## GaGeP [P3m1]
HSE06 results
computed minimum vertical gap between the valence and conduction bands: 1.54 eV

## CsZnInAs2 [Cccm]
HSE06+D3 results
computed minimum vertical gap between the valence and conduction bands: 0.70 eV
density: 5.77 g/cm3
energy above the lowest-energy combination of other phases: 6 meV/atom

## Lu2CdS4 [Fd-3m]
HSE06 results
computed minimum vertical gap between the valence and conduction bands: 2.13 eV
computed band gap including spin-orbit coupling: 2.07 eV
measured: band gap 2.5 eV (powder, 300 K, optical)

## SiB2O5 [C2]
HSE06 results
computed minimum vertical gap between the valence and conduction bands: 8.37 eV
density: 2.78 g/cm3
energy above the lowest-energy combination of other phases: 75 meV/atom